First-principles data

crystal  space group  system  theory  remark  result  measured
ordered In<sub>0.25</sub>Ga<sub>0.75</sub>As  Pmm2  (010) in-plane biaxial strain of +1%  HSE  without LO-TO splitting  highest phonon wavenumber at q = 0 (without LO–TO splitting) 262 cm-1  -
HfNa<sub>2</sub>F<sub>6</sub>  P-31m  -  r²SCAN  -  volume per atom 13.7 Å3/atom  -
beta-Lu<sub>2</sub>Si<sub>2</sub>O<sub>7</sub>  -  pressure: 8 GPa  PBE0-1/3  -  theoretical bandgap energy 8.27 eV  Lu2Si2O7 (C2/m) at ambient pressure: optical gap 7.15 eV (10 K, exciton peak in synchrotron VUV luminescence excitation)
ordered Cd<sub>0.75</sub>Zn<sub>0.25</sub>S<sub>0.5</sub>Te<sub>0.5</sub>  P3m1  pressure: 4.5 GPa  Stillinger-Weber (force field)  without LO-TO splitting  highest phonon wavenumber at q = 0 (without LO–TO splitting) 432 cm-1  -
ZnSe  R3m  -  DSH+SOC  -  theoretical bandgap energy 2.84 eV  ZnSe (F-43m): band gap 2.58 eV (298 K, direct)
Sr2ThLi2Se5  C2/m  on the lattice of Sr2ThLi2S5  r²SCAN  -  mean distance to the closest neighbouring atom 2.664 Å; d<sub>avg</sub> (Se site to first-shell neighbours) 2.872 Å  -
GeS<sub>2</sub>  P3<sub>1</sub>21  -  HISS  -  min. optical phonon freq. at Γ (imag. as negative) 57.52 cm-1  -
SnCdCu<sub>2</sub>S<sub>2</sub>Se<sub>2</sub>  Fmm2  -  HISS+SOC  -  volume per atom 22.8 Å3/atom  -
tetragonal Fe<sub>2</sub>B  -  -  SCAN  doubtful: it includes the strain energy of another functional's geometry  ΔH<sub>f</sub> -0.30 eV/atom  formation enthalpy -17 kcal/mol (298 K)
PtFrClF<sub>5</sub>  Cm  -  r²SCAN  -  volume per atom 21.1 Å3/atom  -
orthorhombic SnAg<sub>3</sub>  -  (001) in-plane biaxial strain of +2%  HSE  doubtful  strain energy 5.211 meV per atom  -
ordered Hg<sub>0.5</sub>Cd<sub>0.5</sub>S  Cm  -  HSE  -  theoretical bandgap energy 1.19 eV  -
KClF<sub>6</sub>  R-3  -  WC  -  m<sub>h</sub>* (harmonic average over directions) 4.274 m0  -
AlGaScN<sub>3</sub>  P3m1  (0001) in-plane biaxial strain of +1.5%  HSE  -  theoretical bandgap energy 2.54 eV  -
La2CCl  R-3m  -  LAK  -  ΔH<sub>f</sub> -1.31 eV/atom  -
Au<sub>2</sub>IrHf  P4/mmm  -  GGA-PBEsol  -  resistivity ρ at 300 K 33.0 uOhm cm  -